{"formula": "CaSO4", "sg": "F-43m", "case": "+2% uniaxial strain along [111]", "xc": "HSE06", "calculated band-gap energy [eV]": 6.53}
{"formula": "MgZn₃S₄", "sg": "P3m1, trigonal", "xc": "PBE", "calculated band-gap energy [eV]": 2.36, "measured": "Zn0.75Mg0.25S (alloy, P63mc): band gap 3.95 eV (film, 300 K, optical transmission)"}
{"formula": "CdZn2PAs", "sg": "P4mm", "case": "on the lattice of PbZn2PAs", "xc": "PBE", "calculated band-gap energy [eV]": 0.00}
{"formula": "Nb2CN", "sg": "Fd-3m", "xc": "vdW-DF", "calculated band-gap energy [eV]": 0.00}
{"formula": "Zn₅Ge", "sg": "R32, rhombohedral", "xc": "PBE", "calculated band-gap energy [eV]": 0.00}
{"formula": "CdZnSeTe", "sg": "Pmm2, orthorhombic", "xc": "PBE+D3", "calculated band-gap energy [eV]": 0.47}
{"formula": "CaCdZn₂O₄", "sg": "Amm2, orthorhombic", "xc": "PBEsol", "calculated band-gap energy [eV]": 0.81}
{"formula": "Mg₃ZnO₄", "sg": "Pm-3m, cubic", "xc": "HSE06@PBE", "calculated band-gap energy [eV]": 4.00}
{"formula": "CrNbS₂Se₂", "sg": "P3m1, trigonal", "xc": "LDA", "calculated band-gap energy [eV]": 0.00}
{"formula": "GaAlNP", "sg": "Pmm2, orthorhombic", "case": "+1% equibiaxial strain in (001)", "xc": "AM05", "calculated band-gap energy [eV]": 0.00}
{"formula": "W₃Ru₈Al", "sg": "R3m, rhombohedral", "xc": "r2SCAN", "calculated band-gap energy [eV]": 0.00}
{"formula": "Be₃InPAs₂", "sg": "P-6m2, hexagonal", "xc": "PBE", "calculated band-gap energy [eV]": 0.00}
{"formula": "HfTi₃Si₄", "sg": "Pm, monoclinic", "case": "-2% equibiaxial strain in (001)", "xc": "PBEsol", "calculated band-gap energy [eV]": 0.00}
{"formula": "GeHfO₄", "sg": "P6₃mc, hexagonal", "xc": "HSE06@PBE", "calculated band-gap energy [eV]": 6.27}
{"formula": "BaSrTi₂O₆", "sg": "P4/mmm, tetragonal", "xc": "LDA+U", "calculated band-gap energy [eV]": 2.12, "measured": "Ba0.5Sr0.5TiO3 (alloy, Pm-3m): optical gap 3.96 eV (film)"}
{"formula": "Mg₂TiGeO₆", "sg": "R3, rhombohedral", "case": "lattice parameters set to Mg₂SnGeO₆ values", "xc": "HSE06", "calculated band-gap energy [eV]": 4.64}
{"formula": "B6N5As", "sg": "R32", "case": "at 4.5 GPa", "xc": "HSE06@PBE", "calculated band-gap energy [eV]": 2.28}
{"formula": "cubic BaTiO₃", "sg": "Pm-3m, cubic", "xc": "HSE06", "calculated band-gap energy [eV]": 3.09, "measured": "band gap 3.41 eV (thermal gap from high-temperature equilibrium conductivity (above 600 C), conductivity minimum vs PO2)"}
{"formula": "Zn3CdS2SeTe", "sg": "Cm", "case": "+1% biaxial strain in the (001) plane", "xc": "r2SCAN+D4", "calculated band-gap energy [eV]": 0.93}
{"formula": "Gd₃CeO₄", "sg": "Amm2, orthorhombic", "case": "P = 15 GPa", "xc": "r2SCAN", "calculated band-gap energy [eV]": 0.00}
{"formula": "WMoS2Se2", "sg": "P-3m1", "case": "+1% uniaxial strain along [1-100]", "xc": "HSE06@PBE", "calculated band-gap energy [eV]": 0.86, "measured": "WMoS2Se2 (alloy, P63/mmc): optical gap 1.74 eV (nanostructure, UV-Vis absorbance)"}
{"formula": "TaNbW₂", "sg": "C2/m, monoclinic", "case": "C2/m atomic arrangement with 67% mixed pairs", "xc": "revPBE", "calculated band-gap energy [eV]": 0.00}
{"formula": "β-GaSe", "sg": "P63/mmc", "xc": "HSE06", "calculated band-gap energy [eV]": 1.71, "measured": "band gap 2.0 eV"}
{"formula": "RuNi", "sg": "R-3m", "case": "+3% biaxial strain in the (0001) plane, other dimensions held", "xc": "LAK", "calculated band-gap energy [eV]": 0.00}
{"formula": "BaSrZr2O6", "sg": "R3m", "case": "+1.5% biaxial strain in the (0001) plane", "xc": "PBEsol", "calculated band-gap energy [eV]": 3.11}
{"formula": "wurtzite HgTe", "sg": "P6₃mc, hexagonal", "case": "(11-20) biaxial strain, ε_∥ = +1.5%, ε_⊥ = 0", "xc": "LDA", "calculated band-gap energy [eV]": 0.00, "measured": "unstrained HgTe (F-43m): band gap 0 eV (a semimetal, at an unstated temperature)"}
{"formula": "Mg₂Zn₂S₃Se", "sg": "P3m1, trigonal", "case": "+0.8% equibiaxial strain in (10-10)", "xc": "BLYP+D3", "calculated band-gap energy [eV]": 2.08}
{"formula": "Sb₅Al₃P₄As₄", "sg": "P1, triclinic", "xc": "RPBE", "calculated band-gap energy [eV]": 0.16}
{"formula": "t-Se", "case": "P = 1 GPa", "xc": "r2SCAN", "calculated band-gap energy [eV]": 0.52, "measured": "Se (P3121) at ambient pressure: band gap 1.74 eV"}
{"formula": "BaSi₂", "sg": "R-3m, rhombohedral", "case": "lattice parameters set to CaSi₂ values", "xc": "r2SCAN+D4", "calculated band-gap energy [eV]": 0.00, "measured": "unstrained BaSi2 (orthorhombic): band gap 1.3 eV (polycrystal, resistivity vs temperature)"}
{"formula": "MgZn₃O₄", "sg": "Pmc2₁, orthorhombic", "case": "Pmc21 atomic arrangement with 33% mixed pairs", "xc": "PBEsol", "calculated band-gap energy [eV]": 1.12, "measured": "MgZn3O4 (alloy, P63mc): band gap 3.83 eV (film, optical absorption)"}
{"formula": "GeBi2Te4", "case": "sheet", "xc": "r2SCAN", "calculated band-gap energy [eV]": 0.58}